rock-salt erbium monosulfide, +1.2% uniaxial strain along [001]
functional: WC
remark: not the ground state
magnetic moment per atom: 1.10 Bohr magnetons per atom

PtCoFe6 [P4/mmm], -1% uniaxial strain along [110]
functional: DFT-PBE
magnetic moment per atom: 2.29 Bohr magnetons per atom

FeV2O6, sheet
functional: DFT-PBEsol
magnetic moment per atom: 0.50 Bohr magnetons per atom

Ba3Mn2O8 [R-3m]
functional: WC
magnetic moment per atom: 0.31 Bohr magnetons per atom

NiCo2Fe [P4mm], on the lattice of FeCo2Pd
functional: DFT-PBE
magnetic moment per atom: 1.69 Bohr magnetons per atom

FeCo [R-3m]
functional: DFT-PBE
magnetic moment per atom: 2.11 Bohr magnetons per atom
measured: FeCo (ordered CsCl type, Pm-3m): saturation moment per atom = 2.5 μB (298 K, atomically ordered, approximate value)

VTiNb2O8 [Pmmm]
functional: DFT-PBE
magnetic moment per atom: 0.17 Bohr magnetons per atom

Heusler MnCo2Ga [Fm-3m]
functional: PW91
magnetic moment per atom: 1.03 Bohr magnetons per atom
measured: saturation moment per atom = 1 μB (L21 full Heusler, single crystal, SQUID magnetometry)

ilmenite MnCoO3
functional: DFT (LDA)
remark: not the ground state
magnetic moment per atom: 1.20 Bohr magnetons per atom
measured: saturation moment per atom = 0.14 μB (ilmenite, approximate, per formula unit)

C14 ScFe2 [P63/mmc], +1% biaxial strain in the (0001) plane
functional: DFT-PBEsol
magnetic moment per atom: 0.84 Bohr magnetons per atom
measured: ScFe2 (P63/mmc): net moment = 0.773 μB/atom (at 4 K, from magnetisation isotherms, on a powder)

La2RuCuSb4 [P-4m2], -1% biaxial strain in the (100) plane
functional: DFT-PBE
magnetic moment per atom: 0.04 Bohr magnetons per atom

cubic perovskite potassium cobalt trifluoride
functional: DFT (r2SCAN)
magnetic moment per atom: 0.00 Bohr magnetons per atom

CoIrRu [P3m1], -1.5% biaxial strain in the (0001) plane
functional: DFT-PBEsol
magnetic moment per atom: 0.00 Bohr magnetons per atom

ZnMnTe2 [Pmmm]
functional: LAK
magnetic moment per atom: 0.00 Bohr magnetons per atom

Nb2WCrN4 [Fmm2]
functional: LAK
magnetic moment per atom: 0.22 Bohr magnetons per atom

CaOsS3 [Pm-3m]
functional: TPSS
magnetic moment per atom: 0.43 Bohr magnetons per atom